First-principles data

We ran WC on the (010) surface of MgMnS2 (Cm) (7.3 Å film) (remark: not the ground state) and found that its conduction band minimum below the vacuum level is 4.51 eV.
We ran HSE06@PBE on a sheet of AgBiPCl (R3m) (1 layer) (remark: doubtful) and found that its conduction band minimum below the vacuum level is 3.48 eV.
When a (100)-oriented SrBiO2Br surface (Cmcm) (thickness t = 5.9 Å) is calculated with GGA-PBE, the conduction band minimum below the vacuum level is 3.83 eV.
Experimentally, SiO2 (phase not stated) has an electron affinity of 0.9 eV. We ran GGA-PBE on the (001) surface of alpha-cristobalite SiO2 (P41212) (6.9 Å film) and found that its conduction band minimum below the vacuum level is 4.10 eV.
As measured, SnS (Pnma) has an electron affinity of 3.65 eV (single crystal, 300 K, XPS and IPES). We ran PBE0@PBE on a (010)-oriented SnS surface (Pnma) (thickness t = 6.0 Å) and found that its conduction band minimum below the vacuum level is 3.79 eV.
We ran HSE06@PBE on a (0001)-oriented corundum-type In2S3 surface (thickness t = 5.8 Å) and found that its conduction band minimum below the vacuum level is 4.10 eV.
We ran RPBE on a (110)-oriented cubic BSb surface (thickness t = 9.3 Å) and found that its conduction band minimum below the vacuum level is 4.35 eV.
When a (010)-oriented AgCuS surface (Pnma) (thickness t = 5.9 Å) is calculated with r²SCAN, the conduction band minimum below the vacuum level is 3.65 eV.
When a (001) film of KF (about 14 Å thick) is calculated with GGA-PBE, the conduction band minimum below the vacuum level is 0.81 eV.
When ZrO2 (phase not stated) is measured, the electron affinity is 2.4 eV. We ran SCAN on a (001)-oriented anatase-type ZrO2 surface (I41/amd) (thickness t = 8.0 Å) and found that its conduction band minimum below the vacuum level is 2.40 eV.
When a (010)-oriented Ge3Si surface (Imm2) (19.6 Å thick hydrogen-passivated film) is calculated with GGA-PBEsol, the conduction band minimum below the vacuum level is 3.93 eV.
When the (010) surface of InGaN2 (Cm) (8.4 Å film) is calculated with vdW-DF2, the conduction band minimum below the vacuum level is 4.94 eV.
We ran GGA-PBE on a (11-20)-oriented In3Al2P5 surface (R3m) (thickness t = 8.1 Å) and found that its conduction band minimum below the vacuum level is 3.97 eV.
When the (010) surface of Ga2Al3NP4 (Cm) (5.6 Å film) is calculated with GGA-PBEsol, the conduction band minimum below the vacuum level is 4.91 eV.
We ran HSE06 on a two-dimensional crystal of BiSbTe3 (R3m) (2-layer) (remark: doubtful) and found that its conduction band minimum below the vacuum level is 4.41 eV.
When a (11-20)-oriented CdZnSSe surface (P3m1) (thickness t = 8.2 Å) is calculated with HSE06, the conduction band minimum below the vacuum level is 3.71 eV.
We ran HSE06@PBE on a two-dimensional crystal of SiS2 (P42/nmc) (4-layer) and found that its conduction band minimum below the vacuum level is 3.62 eV.
We ran GGA-PBE on a (100) slab of In3PAsSb (thickness ≈ 9 Å, indexed as {100} in the underlying tetragonal cell, Bi substituted for the outermost As) and found that its conduction band minimum below the vacuum level is 3.99 eV.
Experiment gives the (110) surface of InP (F-43m) an electron affinity of 4.4 eV ((110) face, derived from the photoelectric threshold). When a (110)-oriented cubic InP surface (F-43m) (thickness t = 6.3 Å) is calculated with HSE06@PBE, the conduction band minimum below the vacuum level is 4.33 eV.
When a (100)-oriented Sc2AlN3 surface (Cmc21) (thickness t = 5.3 Å) is calculated with LDA, the conduction band minimum below the vacuum level is 2.32 eV.
We ran HSE06 on a neutral V_Se center (next to 1 Hf and 2 Zr) in a sheet of Hf2ZrS3Se3 (supercell size: 27 atoms) (remark: doubtful: the k-mesh, or the interpolation on it, may be too coarse) and found that its conduction band minimum below the vacuum level is 4.66 eV.
When a (001)-oriented AgAsO2 surface (C2) (thickness t = 18.9 Å) is calculated with WC, the conduction band minimum below the vacuum level is 2.93 eV.
When a (11-20)-oriented BaSrO2 surface (R-3m) (thickness t = 5.7 Å) is calculated with vdW-DF-cx, the conduction band minimum below the vacuum level is 0.85 eV.
We ran GGA-PBE on a (001) slab of LuN (~10 Å thick) and found that its conduction band minimum below the vacuum level is 2.97 eV.
When a (10-10) slab of GaSb (~11 Å thick) is calculated with PBEsol+D3(BJ), the conduction band minimum below the vacuum level is 3.93 eV.
Measurements on ZnS (zincblende, F-43m) find an electron affinity of 3.9 eV. When a (11-20)-oriented ZnS surface (R3m) (thickness t = 9.6 Å) is calculated with GGA-PBE, the conduction band minimum below the vacuum level is 3.69 eV.
We ran GGA-PBE on a two-dimensional crystal of SnSb2Te4 and found that its conduction band minimum below the vacuum level is 4.34 eV.
We ran GGA-PBE on the (100) surface of La4Y2O9 (C2/m) (13.5 Å film) and found that its conduction band minimum below the vacuum level is 2.24 eV.
When a two-dimensional crystal of BiSbSeTe2 is calculated with HSE06, the conduction band minimum below the vacuum level is 4.44 eV.
In experiments on TiO2 (phase not stated), the electron affinity is 3.9 eV. When the (010) surface of brookite TiO2 (Pbca) (9.2 Å film) is calculated with HSE06, the conduction band minimum below the vacuum level is 4.80 eV.
When a sheet of Ge2SSe (P21/m) (1 layer) is calculated with rVV10, the conduction band minimum below the vacuum level is 3.44 eV.
We ran rev-vdW-DF2 on a two-dimensional crystal of SnBiSbTe4 (R3m) (1 layer thick) and found that its conduction band minimum below the vacuum level is 4.51 eV.